{"formula": "hexagonal BN (boron nitride)", "sg": "No. 187", "case": "ultrathin sheet, 2 layers thick", "xc": "r²SCAN", "remark": "doubtful", "ionisation energy [eV]": 6.08}
{"formula": "trigonal Hf₂SnSe₆", "sg": "No. 164", "case": "phosphorus replacing selenium (PSe) (site 1 of 3), substituted fraction x = 1/24", "xc": "PBE+D3(BJ)", "a [angstrom]": 3.756, "c-axis lattice parameter [angstrom]": 18.03, "mean dopant-site bond length (CN = 3) [angstrom]": 2.551, "volumetric strain based on volume per atom [%]": -1.581}
{"formula": "monoclinic Pb₄Si₄C₅Ge₃", "sg": "No. 6", "xc": "MACE-MPA-0 (machine-learned potential)", "bulk modulus B_0 [GPa]": 63}
{"formula": "B3 zinc(II) oxide", "case": "neutral oxygen vacancy (VO), supercell size: 32 atoms, chemical potential limit: Zn-rich", "xc": "r2SCAN+D4", "formation energy [eV]": 0.84}
{"formula": "orthorhombic ZrTiH₂", "sg": "No. 47", "case": "neutral carbon interstitial (Cᵢ), supercell size: 32 atoms", "xc": "GGA-PBE", "density of states within about 0.4 eV of the Fermi energy [states/eV per atom]": 0.528}
{"formula": "cubic Cu₈O₂SeS", "sg": "No. 216", "xc": "GGA-PBEsol", "volumetric mass density [g cm⁻³]": 5.564, "mean nearest-neighbour distance [angstrom]": 1.885, "a [angstrom]": 9.196, "mean nearest-neighbour (NN) distance of sulfur for a coordination number of 4 [angstrom]": 2.124, "mean nearest-neighbour (NN) distance of selenium for a coordination number of 4 [angstrom]": 2.176}
{"formula": "tetragonal TiO₂ (titania)", "sg": "No. 137", "xc": "GGA-PBEsol", "volume [Å^3/atom]": 9.6, "experimental value": "TiO2 (P42/mnm): volume 10.41 Å³/atom (diffraction)"}
{"formula": "rhombohedral Ga₄AlN₃P₂ (11-20) surface", "sg": "No. 160", "case": "film thickness 3.4 Å", "xc": "GGA-PBEsol", "E_surf [J m-2]": 0.54}
{"formula": "cubic ZnCd₃O₄", "sg": "No. 221", "xc": "r²SCAN", "bulk modulus B_0 [GPa]": 156}
{"formula": "BaZn₂As₂", "case": "slab cut parallel to the (101) plane, about 12 Å thick, orientation given in the ordered crystal's axes, with bismuth in place of the outermost arsenic", "xc": "r²SCAN", "theoretical E_gap [eV]": 0.00}
{"formula": "CuSe2", "sg": "Pnnm", "case": "(100) surface, 7.6 Å film", "xc": "revPBE", "E_vac − E_F [eV]": 4.73}
{"formula": "monoclinic Ga₃Te₂S", "sg": "No. 12", "xc": "LDA", "hole eff. mass (directional harmonic avg.) [m₀]": 0.429}
{"formula": "TaWMo2", "sg": "Cmm2", "case": "(010) surface, 4.6 Å film", "xc": "LDA", "E_vac − E_F [eV]": 4.46}
{"formula": "WSSe", "case": "bromine replacing selenium (BrSe) in a sheet, substituted fraction x = 1/12", "xc": "MACE-MPA-0+D3(BJ) (machine-learned potential)", "substitutional energy [eV]": 0.51}
{"formula": "rhombohedral SiGe₅N₈", "sg": "No. 166", "xc": "GGA-PBEsol", "effective mass of electrons [m₀]": 0.41}
{"formula": "hexagonal WRh₃", "sg": "No. 194", "xc": "GGA-PBEsol", "ΔE_f [eV per atom]": -0.29}
{"formula": "Sc3Al2N5", "sg": "C2/m", "xc": "PET-MAD-S 1.6 (machine-learned potential)", "minimum optical phonon frequency ω_min at the Γ point (imaginary modes negative) [cm⁻¹]": 123.4}
{"formula": "orthorhombic TlGaAlP₃ (010) surface", "sg": "No. 44", "case": "film thickness 8.0 Å", "xc": "PET-OMAD-S (machine-learned potential)", "E_surf [J m-2]": 0.75}
{"formula": "Hg4SeTe3", "sg": "Cm", "xc": "Stillinger-Weber (force field)", "θ_D^el [K]": 143.8}
{"formula": "orthorhombic Ru₂PAs", "sg": "No. 31", "xc": "PW91", "remark": "doubtful: it includes the strain energy of another functional's geometry", "ΔE_f [eV per atom]": -0.37}
{"formula": "trigonal MgCd₂Te₃ (11-20) surface", "sg": "No. 156", "case": "film thickness 4.7 Å", "xc": "HSE06@PBE", "conduction band minimum below the vacuum level [eV]": 3.15}
{"formula": "monoclinic Ge₅SSeTe₃ (010) surface", "sg": "No. 8", "case": "film thickness 4.1 Å", "xc": "SevenNet-l3i5 (machine-learned potential)", "E_surf [J m-2]": 0.17}
{"formula": "hexagonal Ga₂TeSe", "sg": "No. 186", "case": "arsenic replacing selenium (AsSe), substituted fraction x = 1/8", "xc": "PBE+D3(BJ)", "a [angstrom]": 3.945, "c-axis lattice parameter [angstrom]": 16.09, "mean dopant-site bond length (CN = 3) [angstrom]": 2.461, "volumetric strain based on volume per atom [%]": -1.214}
{"formula": "A15 trichromium silicide", "case": "gallium replacing silicon (GaSi), substituted fraction x = 1/8", "xc": "GGA-PBEsol", "density of states within about 0.4 eV of the Fermi energy [states/eV per atom]": 0.707}
{"formula": "monoclinic MgZn₂Cd₃O₆", "sg": "No. 5", "xc": "SevenNet-0+D3(BJ) (machine-learned potential)", "bulk modulus B_0 [GPa]": 115}
{"formula": "monoclinic Nb₂O₅ (niobia)", "sg": "No. 10", "xc": "GGA-PBEsol", "volumetric mass density [g cm⁻³]": 4.590, "mean nearest-neighbour distance [angstrom]": 1.929, "mean nearest-neighbour (NN) distance of niobium for a coordination number of 6 [angstrom]": 1.988, "experimental value": "density 4.55 g/cm³ (H-Nb2O5)"}
{"formula": "WMo3S4Te4", "sg": "Pm", "case": "neutral S vacancy (site 1 of 4), 24-atom cell, from the pure elements", "xc": "r2SCAN+rVV10", "remark": "doubtful: it includes the strain energy of another functional's geometry", "formation energy [eV]": 3.84}
{"formula": "alpha-cristobalite silicon dioxide", "sg": "No. 92", "case": "gallium replacing silicon (GaSi), substituted fraction x = 1/8", "xc": "GGA-PBE", "total spin magnetic moment of the cell [μ_B]": 1, "highest spin moment of any atom [μ_B]": 0.110}
{"formula": "FePd2Co3Ni3", "sg": "P31m", "xc": "GGA-PBEsol", "remark": "doubtful", "density of states within about 0.4 eV of the Fermi energy [states/eV per atom]": 1.054}
{"formula": "TaSi3C4", "sg": "P3m1", "case": "neutral C interstitial, 32-atom cell, from the pure elements", "xc": "TPSS", "remark": "doubtful: it includes the strain energy of another functional's geometry", "formation energy [eV]": 1.69}
{"formula": "Zn2SSe", "sg": "R3m", "xc": "GGA-PBEsol", "a [angstrom]": 3.887, "c-axis lattice parameter [angstrom]": 19.06, "volumetric mass density [g cm⁻³]": 4.828, "mean nearest-neighbour distance [angstrom]": 2.350, "closest atom–atom distance [angstrom]": 2.317}
{"formula": "tetragonal LiIn₂Ag", "sg": "No. 123", "xc": "rev-vdW-DF2", "density of states within about 0.4 eV of the Fermi energy [states/eV per atom]": 0.338}